FeNbS4 [P-6m2], no spin | PBE+D3(BJ) | lattice constant a 3.223 Å | lattice constant c 11.29 Å | density 4.531 g/cm³ | mean distance to the nearest neighbour 2.360 Å
LaLuN2 [P4/mmm] | PET-OMat-S (machine-learned potential) | formation energy -1.49 eV per atom
NbSe2, freestanding sheet, -2.4% biaxial strain in its plane | SevenNet-0 (machine-learned potential) | lowest optical phonon at the zone centre (negative if imaginary) 106.7 cm⁻¹
ZnCo3C [Pm-3m] | LDA | net magnetic moment 0.15 μB per atom
HfZr2TiO8 [C222], -3% biaxial strain in the (001) plane | LDA (remark: doubtful) | hole mass (harmonic mean over directions) 2.279 m_e
GaAlN2 [R3m], +1.5% uniaxial strain along [11-20] | GW (G0W0 from PBE) | calculated band gap 3.97 eV
Mg3NiSi2O8 [Pmc21] | r2SCAN | largest spin moment on one atom 1.712 μB
SbPbAsO6 [P312] | PBE | mean electron effective mass 0.37 electron masses
spinel CdCr2S4, spins alternating (001) planes | vdW-DF-cx | volume 18.8 Å³ per atom [measured: CdCr2S4 (Fd-3m): volume 19.05 Å³/atom (diffraction)]
YAlN2 [R-3m] | PET-OMAD-S (machine-learned potential) | elastic constant C44 97.29 GPa
fluorite-type PtGa2 | PET-OMAD-S (machine-learned potential) | volume 17.3 Å³ per atom [measured: volume 17.21 Å³/atom (diffraction)]
2H-SnS2 [P-3m1], -1% uniaxial strain along [1-100] | GW (G0W0 from PBE) | calculated smallest direct gap 2.697 eV [measured: unstrained SnS2 (CdI2 type, P-3m1): smallest direct gap 2.88 eV (single crystal, forbidden direct transitions, optical absorption)]